According to DFT-PBEsol, LiFePO4 in Pnma (-3% biaxial strain in the (001) plane) (remark: not the ground state) has a cell parameter a of 9.923 Å, a unit cell dimension b of 5.786 Å, a c-axis lattice parameter of 4.780 Å, a ρ_calc of 3.818 g cm⁻³, an average nearest-neighbor distance of 1.683 Å and a shortest P nearest-neighbour distance of 1.530 Å. As measured, LiFePO4 (olivine, Pnma) has a = 10.33, b = 6.006, c = 4.69 Å (single crystal, 300 K, Pnma setting, powder XRD, on the paper's own axes). As measured, unstrained LiFePO4 (triphylite, Pnma) has a density of 3.6 g/cm³.
According to DFT-PBEsol, NbRuSr2O6 in No. 123 (-1% [001] uniaxial strain) has a cell parameter a of 5.612 Å, a c-axis lattice parameter of 3.931 Å, a ρ_calc of 6.239 g cm⁻³, an average nearest-neighbor distance of 2.126 Å, a shortest Ru nearest-neighbour distance of 1.966 Å and a largest Ru–ligand distance in the first coordination shell of 2.012 Å.
At the DFT-PBEsol level, Ni5Ge3 in No. 15 (biaxially strained by -1% in the (100) plane) shows a cell parameter a of 10.75 Å, a unit cell dimension b of 6.592 Å, a c-axis lattice parameter of 6.225 Å, a ρ_calc of 8.927 g cm⁻³, an average nearest-neighbor distance of 2.350 Å and a shortest Ge nearest-neighbour distance of 2.316 Å.
At the DFT-PBE level, PtIrSi2 in No. 11 (biaxially strained by +2% in the (010) plane) shows a cell parameter a of 5.582 Å, a unit cell dimension b of 3.514 Å, a c-axis lattice parameter of 6.217 Å, a ρ_calc of 12.08 g cm⁻³, an average nearest-neighbor distance of 2.432 Å and a shortest Ir nearest-neighbour distance of 2.417 Å.
At the DFT-PBEsol level, GeSiO4 in No. 82 (-1% [001] uniaxial strain) shows a cell parameter a of 5.012 Å, a c-axis lattice parameter of 7.374 Å, a ρ_calc of 2.952 g cm⁻³, an average nearest-neighbor distance of 1.649 Å, a shortest Si nearest-neighbour distance of 1.631 Å and a largest Si–ligand distance in the first coordination shell of 1.631 Å.
According to DFT-PBEsol, In8GeSiO16 in No. 2 (at 2 gigapascals) has a cell parameter a of 6.373 Å, a unit cell dimension b of 6.583 Å, a c-axis lattice parameter of 8.309 Å, a ρ_calc of 6.387 g cm⁻³, an average nearest-neighbor distance of 1.970 Å and a shortest O nearest-neighbour distance of 1.743 Å.
According to DFT-PBEsol, CuLaRbO3 in No. 44 (at 6 gigapascals) has a cell parameter a of 3.565 Å, a unit cell dimension b of 3.972 Å, a c-axis lattice parameter of 12.21 Å, a ρ_calc of 6.452 g cm⁻³, an average nearest-neighbor distance of 2.084 Å and a shortest La nearest-neighbour distance of 2.215 Å.
At the PBE+U level, Ti2MnAgF11 in No. 12 shows a cell parameter a of 9.211 Å, a unit cell dimension b of 6.818 Å, a c-axis lattice parameter of 7.531 Å and a lattice angle β of the conventional cell of 116.0 deg.